Computed values

hexagonal BaSnGe₃O₉ (space group P6̄c2), ε_biax = +3.6% in the (101̄0) plane
functional: MACE-MPA-0 (machine-learned potential)
average volume per atom: 16.5 Å3/atom
measured: unstrained BaSnGe3O9 (P-6c2): volume 15.04 Å³/atom (diffraction)

trigonal Co₂Ni₂Cu₄Al₇ (space group P3m1)
functional: MACE-MPA-0 (machine-learned potential)
average volume per atom: 14.1 Å3/atom

spinel Y₂CdS₄, ε_biax = +1% in the (001) plane
functional: DFT-r2SCAN
average volume per atom: 25.6 Å3/atom

tetragonal Mg₂YCSb (space group P4/mmm)
functional: SCAN
average volume per atom: 19.4 Å3/atom

trigonal TiO₂ (space group P3₂21), ε_biax = -1.2% in the (112̄0) plane
functional: DFT-PBEsol
average volume per atom: 19.1 Å3/atom
measured: unstrained TiO2 (P42/mnm): volume 10.40 Å³/atom (diffraction)

TiMoC (space group P3m1)
functional: optB88-vdW
average volume per atom: 12.6 Å3/atom

rhombohedral AuSbSSe (space group R3m), under 2 GPa pressure
functional: MACE-MPA-0 (machine-learned potential)
average volume per atom: 28.3 Å3/atom

rhombohedral Hf₃Ti₂N₅ (space group R3̄m), uniaxial strain ∥ [0001]: -1%
functional: PET-OMat-S (machine-learned potential)
average volume per atom: 10.9 Å3/atom

monoclinic CdZn₃S₄ (space group Cm), under 12 GPa pressure
functional: DFT-PBE
average volume per atom: 18.8 Å3/atom

C15 ZrV2 (space group Fd-3m)
functional: DFT-PBE
average volume per atom: 16.6 Å3/atom
measured: volume 17.15 Å³/atom (diffraction)

rhombohedral ZrTiNb₂N₄ (space group R3m), ε_biax = -1% in the (0001) plane
functional: DFT-PBEsol
average volume per atom: 10.4 Å3/atom

orthorhombic SrZrO₃ (space group Pnma), uniaxial strain ∥ [010]: -0.75%
functional: rev-vdW-DF2
average volume per atom: 14.1 Å3/atom
measured: unstrained SrZrO3 (Pnma): volume 13.79 Å³/atom (diffraction)

L12 Pd3Sn (space group Pm-3m), +1% uniaxial strain along [111]
functional: DFT-r2SCAN
average volume per atom: 16.2 Å3/atom
measured: unstrained Pd3Sn (Pm-3m): volume 15.71 Å³/atom (diffraction)

tetragonal KAlTe₂ (space group I4/mcm), ε_biax = -2% in the (001) plane
functional: BLYP+D3
average volume per atom: 32.6 Å3/atom

monoclinic WNb₃ (space group P2/m)
functional: DFT-PBEsol
average volume per atom: 16.9 Å3/atom

hexagonal-diamond Ge, under 1.5 GPa pressure
functional: DFT-PBE
average volume per atom: 23.6 Å3/atom
measured: Ge (Fd-3m) at ambient pressure: volume 22.64 Å³/atom (298 K, diffraction)

orthorhombic Mg₂ZnO₃ (space group Immm), ε_biax = +2% in the (010) plane
functional: DFT-PBE
average volume per atom: 10.0 Å3/atom

wurtzite CdTe (space group P6₃mc), ε_biax = +1.6% in the (0001) plane
functional: DFT-PBE
average volume per atom: 36.6 Å3/atom
measured: unstrained CdTe (F-43m): volume 34.01 Å³/atom (diffraction)

hexagonal SnMoSe₄ (space group P6̄m2), ε_biax = +0.75% in the (0001) plane
functional: rev-vdW-DF2
average volume per atom: 23.2 Å3/atom

TiSiO4 (space group P-6m2), +2% uniaxial strain along [1-100]
functional: DFT (LDA)
average volume per atom: 20.1 Å3/atom

hexagonal TiSb (space group P6₃/mmc), initial structure: wurtzite
functional: DFT-r2SCAN
average volume per atom: 26.8 Å3/atom
measured: volume 22.91 Å³/atom (diffraction)

monoclinic Ti₄PtSi₃ (space group Pm)
functional: MACE-MPA-0 (machine-learned potential)
average volume per atom: 15.4 Å3/atom

TaNbP2 (space group Imm2), +2.4% biaxial strain in the (010) plane
functional: DFT-r2SCAN
average volume per atom: 16.3 Å3/atom

β-brass (CuZn) (space group Pm-3m), at 2.5 GPa
functional: PET-OMAD-S (machine-learned potential)
average volume per atom: 12.1 Å3/atom
measured: CuZn (Pm-3m) at ambient pressure: volume 12.77 Å³/atom (diffraction)

rock-salt AlP (space group Fm-3m)
functional: WC
average volume per atom: 16.0 Å3/atom

cubic KSrNbPO₆ (space group F4̄3m)
functional: MACE-MPA-0 (machine-learned potential)
average volume per atom: 11.4 Å3/atom

orthorhombic Ni₃SSe₂ (space group Cmcm)
functional: DFT-PBE
average volume per atom: 17.4 Å3/atom

FeGa2Se4 (space group I-42m)
functional: PET-OMat-S (machine-learned potential)
average volume per atom: 24.9 Å3/atom

rhombohedral KSbS₂ (space group R3̄m)
functional: PET-MAD-S 1.6+D3(BJ) (machine-learned potential)
average volume per atom: 25.8 Å3/atom

hexagonal LuLaRu₆Si₄ (space group P6/mmm), under 1.5 GPa pressure
functional: DFT-PBEsol
average volume per atom: 15.8 Å3/atom

2H-SiC (space group P63mc), -1.5% biaxial strain in the (0001) plane
functional: LAK
average volume per atom: 10.1 Å3/atom
measured: unstrained SiC (P63mc): volume 10.34 Å³/atom (diffraction)

monoclinic NbWMoS₆ (space group Cm), ε_biax = +3% in the (010) plane
functional: PBE+D3(BJ)
average volume per atom: 18.4 Å3/atom